Computed values

We ran r2SCAN meta-GGA on NiPdSi₂ [Pmc2₁] and found that its density of states within about 0.2 eV of the Fermi level is 0.268 states/eV per atom.
We ran DFT (PBEsol) on ZrCeBa₂O₆ [P4/mmm] (+2.4% uniaxial strain along [110]) and found that its calculated band gap is 2.26 eV.
We ran r2SCAN meta-GGA on ordered Sn₀.₂₅Si₀.₇₅ [P4̄m2] (remark: without LO-TO splitting) and found that its highest zone-center phonon frequency is 458 cm⁻¹.
When ordered Ga₀.₇₅Al₀.₂₅P [Cm] is calculated with RPBE, the calculated band gap is 1.59 eV.
We ran r2SCAN meta-GGA on Zr3CN [R-3] (-0.8% uniaxial strain along [0001]) and found that its volume is 14.9 Å³ per atom.
When a sheet of Sb2Te2Se is calculated with PBE+D4, the calculated band gap is 0.92 eV.
When ZrHfSSe₃ [P3m1] is calculated with PBE+D3(BJ), the elastic constant C33 is 47.16 GPa, the elastic constant C44 is 14.10 GPa and the Poisson's ratio (Hill average) is 0.209.
We ran DFT (PBEsol) on In2GaAlO6 [P-6m2] (+1.2% biaxial strain in the (0001) plane) and found that its lattice constant a is 3.333 Å, its lattice constant c is 11.85 Å, its density is 6.151 g/cm³, its mean distance to the nearest neighbour is 1.967 Å, its shortest distance from In to its first shell of neighbours is 2.191 Å and its longest distance from In to its first shell of neighbours is 2.193 Å.
We ran DFT (PBEsol) on CdZnSe2 [P-4m2] and found that its energy relative to the Pmc21 structure is 1.39 meV/atom.
We ran vdW-DF-cx on IrPt3Ge2Si2 [Pm] and found that its formation energy is -0.53 eV per atom.
When Zr₂PbBaO₆ [Pmm2] (-0.8% uniaxial strain along [001]) is calculated with DFT (PBE) (remark: doubtful), the hole mass (harmonic mean over directions) is 1.681 m_e.
We ran HSE06@PBE on Pb₂P₂S₇ [C2] (+1% uniaxial strain along [001], other dimensions held) and found that its calculated smallest direct gap is 2.780 eV.
When InScY₂N₄ [C2/m] (-2.4% uniaxial strain along [001]) is calculated with DFT-LDA, the energy relative to the unstrained cell is 6.698 meV/atom and the uniaxial stress, positive in tension is -7.041 GPa.
We ran PET-OMat-S (machine-learned potential) on Co₃RuSi₈ [R3̄m] (+2.4% uniaxial strain along [1-100]) and found that its energy relative to the unstrained cell is 2.943 meV/atom and its uniaxial stress, positive in tension is 2.835 GPa.
We ran DFT (PBEsol) on ordered Zr₀.₅Ti₀.₅N [P6̄m2] and found that its lattice constant a is 3.048 Å, its lattice constant c is 5.255 Å, its density is 6.562 g/cm³, its mean distance to the nearest neighbour is 2.176 Å, its shortest distance from N to its first shell of neighbours is 2.156 Å and its longest distance from N to its first shell of neighbours is 2.238 Å.
We ran DFT-LDA on ordered GaTe₀.₂₅Se₀.₇₅ [P3m1] (+0.75% uniaxial strain along [11-20]) and found that its energy relative to the unstrained cell is 0.359 meV/atom and its uniaxial stress, positive in tension is 0.623 GPa.
When NiFe₃N [Pm3̄m] is calculated with DFT (PBEsol), the volume is 10.3 Å³ per atom.
When spinel cadmium indium oxide (+1.5% biaxial strain in the (110) plane) is calculated with PET-OMat-S (machine-learned potential), the energy relative to the unstrained cell is 4.040 meV/atom and the mean in-plane stress, positive in tension is 2.966 GPa.
We ran DFT (PBE) on YScO3 [R32] and found that its volume is 13.3 Å³ per atom.
We ran DFT (PBEsol) on TiSi₃O₈ [P3m1] (+2.4% uniaxial strain along [1-100], other dimensions held) and found that its uniaxial stress, positive in tension is 4.227 GPa.
We ran DFT (PBE) on Ru₂PS₂Br [P2₁] (+2.25% biaxial strain in the (001) plane) (remark: doubtful: the average over energy may be far from the value at the Fermi level itself, and can even change the other way) and found that its density of states within about 0.4 eV of the Fermi level is 0.232 states/eV per atom.
We ran MACE-MPA-0 (machine-learned potential) on PbSnBa₂O₆ [P4/mmm] (at 10 GPa) and found that its volume is 14.5 Å³ per atom.
We ran DFT (PBEsol) on NaLiMn2O4 [P2] (-3% uniaxial strain along [001], other dimensions held) and found that its mean distance to the nearest neighbour is 1.962 Å, its shortest distance from O to its first shell of neighbours is 1.866 Å and its longest distance from O to its first shell of neighbours is 2.340 Å.
When Sc6InN7 [Immm] (at 6 GPa) is calculated with DFT-LDA, the volume is 10.8 Å³ per atom.
We ran MACE-MPA-0+D3(BJ) (machine-learned potential) on Zr₂YKO₆ [Amm2] and found that its formation energy is -3.29 eV per atom.
When hcp osmium (+2% biaxial strain in the (11-20) plane) is calculated with SevenNet-l3i5 (machine-learned potential), the volume is 14.6 Å³ per atom. When unstrained Os (P63/mmc) is measured, the volume is 13.98 Å³/atom (diffraction).
When Zr3Al3C5 [P63/mmc] (-4.5% biaxial strain in the (10-10) plane) is calculated with DFT (PBEsol), the density of states within about 0.4 eV of the Fermi level is 0.100 states/eV per atom, the energy relative to the unstrained cell is 75.12 meV/atom and the mean in-plane stress, positive in tension is -23.46 GPa.
When palladium ditelluride [P3̄m1] (+2.4% biaxial strain in the (0001) plane) is calculated with DFT (PBEsol), the volume is 24.3 Å³ per atom. In experiments on unstrained PdTe2 (P-3m1), the volume is 23.90 Å³/atom (113 K, diffraction).
When PdSb₄ [Ccce] is calculated with PET-OMat-S (machine-learned potential), the volume is 25.4 Å³ per atom.
When PdPtSi₂ [P2₁/m] (-2% biaxial strain in the (001) plane) is calculated with DFT (PBE), the density of states within about 0.2 eV of the Fermi level is 0.247 states/eV per atom.
When V₃Ti₂HfN₆ [C2/m] is calculated with DFT-LDA (remark: doubtful: it includes the strain energy of another functional's geometry), the formation energy is -2.01 eV per atom.
We ran DFT-LDA on zinc-blende indium mononitride (-2% uniaxial strain along [111]) and found that its volume is 15.1 Å³ per atom. In the lab, unstrained InN (P63mc) shows a volume of 15.39 Å³/atom (diffraction).